C13H16Ru in No. 2, at 6 GPa by r2SCAN+D3(BJ)-ATM -> atomic volume 7 Å3/atom [experimental value: C13H16Ru (P-1) at ambient pressure: volume = 8.54 Å³/atom (100 K, diffraction)]
LaSc3Se6 in No. 44 by r²SCAN -> formation energy -1.9 eV/atom
Cs4CdZnSn2 in No. 12 by GGA-PBEsol -> electron effective mass 0.49 m₀
NbGeO4 in No. 65, +2% biaxial strain in the (001) plane by GGA-PBEsol -> average DOS within approximately ±0.2 eV of the Fermi level 0.269 states/eV per atom, E(ε) − E(0) 10.80 meV/atom, avg. in-plane stress (+ = tension) 8.324 GPa